DFT results

Within r2SCAN meta-GGA, Sr₇Y₆SF₃₀ in R3̄ is found to have an elastic constant C11 of 166 GPa, an elastic constant C12 of 66.3 GPa, an elastic constant C13 of 55.3 GPa, an elastic constant C33 of 161 GPa, an elastic constant C44 of 41.8 GPa and an elastic constant C14 of -5.0 GPa. SrNi2Fe(PO4)3 in Imma was studied in r2SCAN+U, where its elastic constant C44 equals 51.8 GPa, its elastic constant C55 equals 66.4 GPa and its elastic constant C66 equals 58.6 GPa. Within r2SCAN meta-GGA, type-I clathrate Sr₄Si₂₃ is found to have an elastic constant C11 of 149 GPa, an elastic constant C12 of 53.2 GPa and an elastic constant C44 of 48.9 GPa. Within r2SCAN meta-GGA, Ti3Nb3Ge2 in R32 is found to have an elastic constant C11 of 228 GPa, an elastic constant C12 of 109 GPa, an elastic constant C13 of 129 GPa, an elastic constant C33 of 207 GPa, an elastic constant C44 of 72.8 GPa and an elastic constant C14 of 13.3 GPa. ZrVO₄ in P2/c was studied in r2SCAN+U, where its elastic constant C46 equals -0.3 GPa. Within r2SCAN meta-GGA, AgCuS in Pnma is found to have an elastic constant C44 of 20.7 GPa, an elastic constant C55 of 9.8 GPa and an elastic constant C66 of 11.1 GPa. SrMn₃(P₂O₇)₂ in P2₁/c was studied in r2SCAN+U, where its elastic constant C11 equals 135 GPa, its elastic constant C12 equals 56.9 GPa, its elastic constant C13 equals 69.4 GPa, its elastic constant C22 equals 121 GPa, its elastic constant C23 equals 65.9 GPa and its elastic constant C33 equals 175 GPa. CaYCuS₃ in Cmcm was studied in r2SCAN meta-GGA (remark: elastically unstable), where its elastic constant C11 equals 154 GPa, its elastic constant C12 equals 38.5 GPa, its elastic constant C13 equals 26.7 GPa, its elastic constant C22 equals 97.4 GPa, its elastic constant C23 equals 35.6 GPa and its elastic constant C33 equals 110 GPa. NaLa(CO₃)₂ in Pmc2₁ was studied in r2SCAN meta-GGA, where its elastic constant C11 equals 170 GPa, its elastic constant C12 equals 29.2 GPa, its elastic constant C13 equals 59.0 GPa, its elastic constant C22 equals 131 GPa, its elastic constant C23 equals 55.3 GPa and its elastic constant C33 equals 105 GPa. ScV₄Si₃ in Amm2 was studied in r2SCAN meta-GGA, where its elastic constant C44 equals 82.6 GPa, its elastic constant C55 equals 103 GPa and its elastic constant C66 equals 65.0 GPa. C₆H₁₇GeN₃S₃ in P1̄ was studied in r2SCAN+rVV10, where its elastic constant C44 equals 8.3 GPa, its elastic constant C55 equals 13.1 GPa, its elastic constant C66 equals 10.1 GPa, its elastic constant C14 equals -3.7 GPa, its elastic constant C15 equals 10.1 GPa and its elastic constant C16 equals -4.9 GPa. Ca₃Pd₄Ga₂ in C2/m was studied in r2SCAN meta-GGA, where its elastic constant C46 equals 7.6 GPa. Within r2SCAN meta-GGA, ZrTi₂Co₃ in P4/mmm is found to have an elastic constant C11 of 237 GPa, an elastic constant C12 of 104 GPa, an elastic constant C13 of 97.2 GPa, an elastic constant C33 of 265 GPa, an elastic constant C44 of 75.1 GPa and an elastic constant C66 of 79.4 GPa. Within r2SCAN meta-GGA, CsHPO₃F in P1̄ is found to have an elastic constant C11 of 23.8 GPa, an elastic constant C12 of 17.9 GPa, an elastic constant C13 of 9.2 GPa, an elastic constant C22 of 34.7 GPa, an elastic constant C23 of 13.9 GPa and an elastic constant C33 of 25.3 GPa. Ba₂La₂Bi₂P in I4/mmm was studied in r2SCAN+rVV10, where its elastic constant C11 equals 101 GPa, its elastic constant C12 equals 9.6 GPa, its elastic constant C13 equals 13.7 GPa, its elastic constant C33 equals 79.5 GPa, its elastic constant C44 equals 10.2 GPa and its elastic constant C66 equals 16.7 GPa. Within r2SCAN+rVV10, hexagonal ZnIn₂S₄ in P3̄m1 is found to have an elastic constant C11 of 102 GPa, an elastic constant C12 of 44.2 GPa, an elastic constant C13 of 17.8 GPa, an elastic constant C33 of 40.0 GPa, an elastic constant C44 of 7.8 GPa and an elastic constant C14 of -2.0 GPa. FeInIrO₆ in P3̄1c was studied in r2SCAN+U, where its elastic constant C11 equals 319 GPa, its elastic constant C12 equals 157 GPa, its elastic constant C13 equals 125 GPa, its elastic constant C33 equals 204 GPa, its elastic constant C44 equals 88.5 GPa and its elastic constant C15 equals -20.7 GPa. Ge₂SiSe₄ in P2₁/c was studied in r2SCAN+rVV10, where its elastic constant C11 equals 35.2 GPa, its elastic constant C12 equals 8.8 GPa, its elastic constant C13 equals 18.9 GPa, its elastic constant C22 equals 26.1 GPa, its elastic constant C23 equals 14.5 GPa and its elastic constant C33 equals 33.7 GPa. Sr₃NbAs₃O in Pnma was studied in r2SCAN+rVV10, where its elastic constant C44 equals 13.3 GPa, its elastic constant C55 equals 19.9 GPa and its elastic constant C66 equals 19.0 GPa. Within r2SCAN meta-GGA, antiperovskite Sc₃SnC is found to have an elastic constant C11 of 236 GPa, an elastic constant C12 of 43.6 GPa and an elastic constant C44 of 83.4 GPa. YZr₃ in Pmmn was studied in r2SCAN meta-GGA, where its elastic constant C11 equals 147 GPa, its elastic constant C12 equals 47.9 GPa, its elastic constant C13 equals 46.9 GPa, its elastic constant C22 equals 139 GPa, its elastic constant C23 equals 44.3 GPa and its elastic constant C33 equals 127 GPa. Within r2SCAN meta-GGA, Sr₃Ga₃Al₂ in Cmcm is found to have an elastic constant C11 of 82.1 GPa, an elastic constant C12 of 32.0 GPa, an elastic constant C13 of 23.7 GPa, an elastic constant C22 of 73.2 GPa, an elastic constant C23 of 16.1 GPa and an elastic constant C33 of 88.0 GPa. La₂RuZn₆ in C2/m was studied in r2SCAN meta-GGA, where its elastic constant C11 equals 85.4 GPa, its elastic constant C12 equals 26.0 GPa, its elastic constant C13 equals 72.9 GPa, its elastic constant C22 equals 128 GPa, its elastic constant C23 equals 77.9 GPa and its elastic constant C33 equals 106 GPa. CdAlCl₄ in P1̄ was studied in r2SCAN+rVV10, where its elastic constant C45 equals -0.1 GPa, its elastic constant C46 equals 1.5 GPa and its elastic constant C56 equals 0.2 GPa. Ca₂Pt₄Ga₃Ge in P4̄m2 was studied in r2SCAN meta-GGA, where its elastic constant C11 equals 145 GPa, its elastic constant C12 equals 96.1 GPa, its elastic constant C13 equals 113 GPa, its elastic constant C33 equals 166 GPa, its elastic constant C44 equals 41.8 GPa and its elastic constant C66 equals 38.3 GPa. Within r2SCAN meta-GGA, CuAu₆Zn in P4/mmm is found to have an elastic constant C11 of 180 GPa, an elastic constant C12 of 132 GPa, an elastic constant C13 of 144 GPa, an elastic constant C33 of 168 GPa, an elastic constant C44 of 28.5 GPa and an elastic constant C66 of 16.2 GPa. Gd₃CoNi in C2/m was studied in r2SCAN meta-GGA, where its elastic constant C44 equals 27.1 GPa, its elastic constant C55 equals 15.3 GPa, its elastic constant C66 equals 24.6 GPa, its elastic constant C15 equals 8.5 GPa, its elastic constant C25 equals 7.3 GPa and its elastic constant C35 equals 0.1 GPa. C₁₁H₁₃CuNO₆ in P2₁ was studied in r2SCAN+rVV10, where its elastic constant C44 equals 10.5 GPa, its elastic constant C55 equals 7.9 GPa, its elastic constant C66 equals 9.7 GPa, its elastic constant C15 equals 0.5 GPa, its elastic constant C25 equals 1.3 GPa and its elastic constant C35 equals 1.3 GPa. Within r2SCAN meta-GGA, hexagonal Mn3Sn in P63/mmc is found to have an elastic constant C11 of 137 GPa, an elastic constant C12 of 46.2 GPa, an elastic constant C13 of 38.6 GPa, an elastic constant C33 of 168 GPa and an elastic constant C44 of 46.1 GPa. Experimentally, it has a C13 of 18.1 GPa (hexagonal kagome, antiferromagnetic, single crystal, 300 K, resonant ultrasound spectroscopy), a C33 of 165.3 GPa (hexagonal kagome, antiferromagnetic, single crystal, 300 K, resonant ultrasound spectroscopy) and a C44 of 52 GPa (hexagonal kagome, antiferromagnetic, single crystal, 300 K, resonant ultrasound spectroscopy). Within r2SCAN meta-GGA, SrMg3Ag in P21/m (remark: elastically unstable) is found to have an elastic constant C11 of 57.4 GPa, an elastic constant C12 of 17.8 GPa, an elastic constant C13 of 25.9 GPa, an elastic constant C22 of 53.0 GPa, an elastic constant C23 of 25.1 GPa and an elastic constant C33 of 64.7 GPa. SmHP₄O₁₂ in P1̄ was studied in r2SCAN meta-GGA, where its elastic constant C44 equals 30.1 GPa, its elastic constant C55 equals 39.7 GPa, its elastic constant C66 equals 23.9 GPa, its elastic constant C14 equals -5.0 GPa, its elastic constant C15 equals -3.9 GPa and its elastic constant C16 equals -15.5 GPa. LaYTe₃ in Pnma was studied in r2SCAN+rVV10, where its elastic constant C11 equals 76.2 GPa, its elastic constant C12 equals 42.2 GPa, its elastic constant C13 equals 42.5 GPa, its elastic constant C22 equals 94.5 GPa, its elastic constant C23 equals 40.7 GPa and its elastic constant C33 equals 73.5 GPa.